Computed values

According to GGA-PBE, HfSiO4 [F-43m] has a theoretical density of 3.206 g/cc, a mean nearest-neighbour distance of 1.684 Å, a length of lattice vector a of 8.245 Å and an average distance from the Hf site to its 4 nearest neighbors of 1.937 Å. When HfSiO4 (hafnon, zircon type, I41/amd) is measured, the density is 7 g/cm³.
At the GGA-PBEsol level, Pd5La [P6/mmm] shows a theoretical density of 10.32 g/cc, a mean nearest-neighbour distance of 2.735 Å, a length of lattice vector a of 5.308 Å, a c-axis lattice parameter of 4.426 Å and an average distance from the Pd site to the atoms in its nearest-neighbour shell of 2.679 Å. In the lab, it shows a = 5.3, c = 4.431 Å (diffraction).
At the GGA-PBEsol level, Mg2Hg3S5 [Imm2] shows a theoretical density of 5.559 g/cc, a mean nearest-neighbour distance of 2.476 Å, a length of lattice vector a of 4.124 Å, a unit-cell parameter b of 20.53 Å, a c-axis lattice parameter of 5.720 Å and an average distance from the S site to its 4 nearest neighbors of 2.507 Å.
According to PBE+D3(BJ), Al2TeSe [R3m] has a theoretical density of 3.952 g/cc, a mean nearest-neighbour distance of 2.548 Å, a length of lattice vector a of 3.902 Å, a c-axis lattice parameter of 49.81 Å and an average distance from the Al site to its 4 nearest neighbors of 2.565 Å.
According to r²SCAN, Al2CuNi [P4mm] has a theoretical density of 5.765 g/cc, a mean nearest-neighbour distance of 2.455 Å, a length of lattice vector a of 3.124 Å, a c-axis lattice parameter of 5.200 Å and an average distance from the Ni site to its 12 nearest neighbors of 2.643 Å.
According to GGA-PBE, Li5ClBr4 [I4/mmm] has a theoretical density of 3.205 g/cc, a mean nearest-neighbour distance of 2.644 Å, a length of lattice vector a of 3.853 Å, a c-axis lattice parameter of 27.21 Å and an average distance from the Li site to its 6 nearest neighbors of 2.724 Å.
According to GGA-PBEsol, akimotoite (MgSiO3) [R-3] has a theoretical density of 3.772 g/cc, a mean nearest-neighbour distance of 1.817 Å, a length of lattice vector a of 4.746 Å, a c-axis lattice parameter of 13.59 Å and an average distance from the Si site to its 6 nearest neighbors of 1.802 Å. As measured, it has a density of 3813 kg/m³ (ilmenite) and a = 4.736, c = 13.55 Å (akimotoite (ilmenite type), 298 K).
According to rev-vdW-DF2, GeSn2C2 [R3m] has a theoretical density of 6.384 g/cc, a mean nearest-neighbour distance of 2.166 Å, a length of lattice vector a of 3.166 Å, a c-axis lattice parameter of 60.07 Å and an average distance from the Sn site to the atoms in its nearest-neighbour shell of 3.134 Å.